Aurivillius-phase CaBi2Nb2O9: theory against experiment

Band gap
- expt.: 3.46 eV (powder, UV-visible absorption edge)
- calculated, HSE06 hybrid DFT: 4.02 eV
- calculated, DD-r2SCANH with spin-orbit coupling: 4.43 eV
- calculated, r2SCAN meta-GGA: 3.21 eV
- calculated, r2SCAN+rVV10: 3.17 eV